DFT results

Task: estimate the PBEsol result for In2Ga2AlP5 (space group R3m).
Answer: directionally averaged hole effective mass (harmonic mean) 0.210 m₀, Voigt–Reuss–Hill shear modulus 41.23 GPa, Young's modulus E in the Hill approximation 104.8 GPa, elastic modulus C11 136.4 GPa and elastic modulus C12 47.44 GPa

Q: What does PBE give for a neutral Sn vacancy (site 1 of 2) in Ag5CuSn2 (space group Pmm2) (32-atom cell, from the pure elements)?
A: The ΔEf is 1.11 eV.

Task: estimate the LDA result for the (10-10) surface of hexagonal-diamond Ge (space group P63/mmc) (3.5 Å film, hydrogen-capped).
Answer: IP 4.46 eV

Q: What does LAK give for rhombohedral CdMg₂O₄Zn(11-20) surface (space group R3m, #160) (d_slab = 7.8 Å)?
A: The theoretical bandgap energy is 1.68 eV.

Q: What does PET-MAD-S 1.6 (machine-learned potential) give for substitutional Cl on the P site in trigonal MoP (space group P3m1, #156) (1 in every 18 substituted)?
A: The ΔE_sub is 2.51 eV.

Q: What does PBEsol give for substitutional B on the C site (next to 1 Si) in trigonal C₃Pt₂Si₃Sn₂ (space group P3m1, #156) (1 in every 12 substituted)?
A: The near-Fermi-level density of states (DOS, window half-width ≈ 0.4 eV) is 0.242 states/eV per atom.

As measured, undoped MgN2Si (Pna21) has a band gap of 5.6 eV (X-ray emission and absorption).
Task: estimate the PBEsol result for substitutional Sb on the Si site in β-NaFeO2-type MgN₂Si (1 in every 8 substituted).
Answer: theoretical largest spacing between adjacent energy levels near the Fermi level 2.154 eV and theoretical HOMO-LUMO energy gap ΔEHL 0.138 eV

Task: estimate the PBEsol result for rhombohedral AuPt(10-10) surface (space group R-3m, #166) (d_slab = 4.1 Å).
Answer: workfunction 5.65 eV

Measurements on InN (P63mc) find a formation enthalpy of -17 kJ/mol.
Task: estimate the PET-OMAD-S (machine-learned potential) result for rock-salt InN.
Answer: formation energy from the elements 0.15 eV per atom

Q: What does SCC-DFTB (tight binding) give for Si-II(110) surface (d_slab = 10.2 Å) (remark: doubtful: the k-mesh, or the interpolation on it, may be too coarse)?
A: The near-Fermi-level density of states (DOS, window half-width ≈ 0.2 eV) is 0.434 states/eV per atom.

Task: estimate the r2SCAN result for rhombohedral BiO₃Ru(11-20) surface (space group R3c, #161) (d_slab = 11.6 Å).
Answer: theoretical bandgap energy 0.00 eV

Task: estimate the LDA result for the (11-20) surface of MgAg (space group R-3m) (8.9 Å film).
Answer: surface energy per unit area 0.99 J m⁻²

Task: estimate the PBEsol result for the (010) surface of PdNiTe4 (space group C2/m) (8.0 Å film).
Answer: workfunction 4.75 eV

Task: estimate the PBE result for tetragonal GaInN₂ (space group P-4m2, #115).
Answer: elastic Debye temperature θD 463.1 K

In the lab, the (110) surface of GaP (F-43m) shows an ionisation energy of 6.01 eV ((110) face).
Q: What does PBE+D3(BJ) give for the (110) surface of zinc-blende GaP (space group F-43m) (13.5 Å film)?
A: The IP is 5.33 eV.

Q: What does PBEsol give for rhombohedral AlLuO₆ScY (space group R3, #146)?
A: The elastic modulus C33 is 206.6 GPa, the elastic modulus C44 is 82.12 GPa, the highest phonon frequency at q = 0 for the cell used in the calculation is 657.0 cm^-1, the enthalpy of mixing ΔH_mix from the R3 end members YLuSc₂O₆ and YLuAl₂O₆ is -9.183 meV atom⁻¹, the polycrystalline Poisson's ratio ν (Hill average) is 0.299 and the vL (polycrystal) is 6.734 km/s.

Q: What does PBEsol give for Sn substituting for Al (next to 4 Ag, 1 Cu and 1 Ni) in NiAg2Cu2Al5 (space group Cm) (1 in 15)?
A: The unit-cell edge length a is 12.21 Å, the b is 4.084 Å, the lattice constant c is 7.283 Å, the doped-site bond distance d_avg, averaged over the 6 nearest neighbours is 2.703 Å and the volume change per atom is 2.023 %.

Task: estimate the r2SCAN result for S substituting for N (site 2 of 4) in Sc5AlN6 (space group P2/m) (1 in 12).
Answer: unit-cell edge length a 5.522 Å, b 3.185 Å, lattice constant c 7.810 Å, doped-site bond distance d_avg, averaged over the 6 nearest neighbours 2.404 Å and volume change per atom 4.379 %

Q: What does PET-MAD-S 1.6 (machine-learned potential) give for corundum-type Ga₂O₃(0001) surface (d_slab = 4.5 Å)?
A: The surface energy per unit area is 1.27 J m⁻².

Task: estimate the PET-MAD-S 1.6 (machine-learned potential) result for a neutral Ge vacancy in rhombohedral GeSi₇ (space group R3, #146) (Si-rich case, periodic cell with 32 atoms).
Answer: ΔEf 3.77 eV

Q: What does HSEsol give for substitutional N on the O site (site 4 of 4) in orthorhombic BaO₆SrTi₂ (space group Amm2, #38) (dopant: N, 8.33%)?
A: The theoretical HOMO-LUMO energy gap ΔEHL is 1.632 eV, the total magnetic moment per cell is 1 μ_B and the maximum site-projected spin moment is 0.543 μ_B.

Q: What does PBE give for the (11-20) surface of PtCoOSe (space group R3m) (9.2 Å film)?
A: The workfunction is 5.05 eV.

Task: estimate the LDA result for a (11-20)-oriented surface of sudburyite (PdSb) (space group P6₃/mmc, #194) (d_slab = 8.1 Å).
Answer: workfunction 4.97 eV

Task: estimate the PBE result for rhombohedral O₃Y₂(0001) surface (space group R-3c, #167) (d_slab = 10.1 Å).
Answer: IP 3.54 eV